{"compound": "MgHg5S3Se3", "space_group": "P3m1", "method": "CAM-B3LYP", "calculated minimum vertical band gap [eV]": 2.802}
{"compound": "Zr2CoNi", "space_group": "P21/m", "system": "-1% biaxial strain in the (001) plane", "method": "r2SCAN+rVV10", "cell volume per atom [Å³ per atom]": 16.0}
{"compound": "MgZrIrIn", "space_group": "F-43m", "method": "DFT-LDA", "total (electronic + ionic) dielectric constant": 35.7}
{"compound": "Ba2CuAu", "space_group": "P63/mmc", "system": "+0.75% uniaxial strain along [1-100]", "method": "r2SCAN meta-GGA", "lattice parameter along the a axis [Å]": 4.641, "c lattice constant [Å]": 16.57, "ρ_calc [g/cc]": 5.781, "nearest-neighbor distance averaged over all atoms [Å]": 3.016, "shortest center-to-vertex distance in the Au coordination polyhedron [Å]": 2.669, "largest Au–ligand distance in the first coordination shell [Å]": 2.680}
{"compound": "Mg5ZnS2Se2Te2", "space_group": "P1", "method": "HSE06 hybrid DFT", "cell volume per atom [Å³ per atom]": 26.6}
{"compound": "Sc2InAlN4", "space_group": "R-3m", "method": "HLE17", "calculated minimum vertical band gap [eV]": 2.518}
{"compound": "ScAg2In4", "space_group": "P4/mmm", "method": "DFT (PBEsol)", "C33 [GPa]": 115.4, "C44 [GPa]": 37.44, "Poisson's ratio (Voigt–Reuss–Hill average)": 0.313, "longitudinal acoustic velocity (polycrystalline average) [km/s]": 3.837, "S-wave velocity of the polycrystalline material [km/s]": 2.000, "Debye temperature Θ_D from the average sound velocity [K]": 239.8}
{"compound": "Na2MnSnI6", "space_group": "R3", "method": "DFT-LDA", "cell volume per atom [Å³ per atom]": 34.0}
{"compound": "Ga2PbBr6", "space_group": "R3", "system": "-4.5% biaxial strain in the (0001) plane, other dimensions held", "method": "r2SCAN+D3(BJ)", "remark": "without LO-TO splitting", "highest optical phonon frequency at Γ [1/cm]": 316}
{"compound": "BeS", "space_group": "P42/mnm", "system": "-0.5% uniaxial strain along [001]", "method": "r2SCAN meta-GGA", "calculated energy gap [eV]": 3.75, "experiment": "unstrained BeS (F-43m): band gap = 5.5 eV"}
{"compound": "luzonite-type InGa3P4", "method": "HSE06 hybrid DFT", "calculated energy gap [eV]": 2.06}
{"compound": "Ga4BP4Sb", "space_group": "R3m", "method": "HSE06 hybrid DFT", "formation energy per atom [eV atom⁻¹]": -0.17}
{"compound": "Rb2MgSiO4", "space_group": "I-42m", "method": "DFT (PBEsol)", "formation energy per atom [eV atom⁻¹]": -2.20}
{"compound": "HgIn4As4O", "space_group": "R3m", "method": "DFT (PBEsol)", "formation energy per atom [eV atom⁻¹]": -0.21}
{"compound": "RhPtNiAl3", "space_group": "P4mm", "method": "PET-OMAD-S (machine-learned potential)", "compression modulus [GPa]": 177}
{"compound": "InGaBi2O8", "space_group": "P-1", "method": "SCAN", "remark": "doubtful: it includes the strain energy of another functional's geometry", "formation energy per atom [eV atom⁻¹]": -1.27}
{"compound": "TiSiO4", "space_group": "Cmmm", "method": "WC", "hole eff. mass (directional harmonic avg.) [m₀]": 1.794}
{"compound": "HfAgCu", "space_group": "P4/nmm", "method": "PET-OMat-S (machine-learned potential)", "minimum optical phonon frequency ω_min at the Γ point (imaginary modes negative) [1/cm]": 65.59}
{"compound": "AcGaF6", "space_group": "R-3m", "system": "at 12 GPa", "method": "HSE06 hybrid DFT", "calculated minimum vertical band gap [eV]": 9.202}
{"compound": "LaLuO3", "space_group": "Pnma", "method": "HSE06+BSE", "remark": "doubtful", "ground-state direct-exciton binding energy [eV]": 0.526, "lowest bright exciton energy [eV]": 5.786, "RI at 589 nm (incl. excitons)": 2.088}
{"compound": "Zr4BN3", "space_group": "Pm-3m", "method": "DFT-LDA", "formation energy per atom [eV atom⁻¹]": -1.83}
{"compound": "Rb2CrH5", "space_group": "P4/mmm", "method": "HSE06 hybrid DFT", "remark": "not the ground state", "highest spin moment of any atom [μB]": 2.409}
{"compound": "Pt2Cd3", "space_group": "P-3m1", "method": "r2SCAN+rVV10", "cell volume per atom [Å³ per atom]": 19.5}
{"compound": "cinnabar-type HgSe", "system": "+3% biaxial strain in the (11-20) plane, other dimensions held", "method": "MACE-MPA-0+D3(BJ) (machine-learned potential)", "remark": "without LO-TO splitting", "highest optical phonon frequency at Γ [1/cm]": 208, "experiment": "unstrained HgSe (F-43m): highest zone-centre phonon = 132 cm⁻¹ (far-infrared reflectivity)"}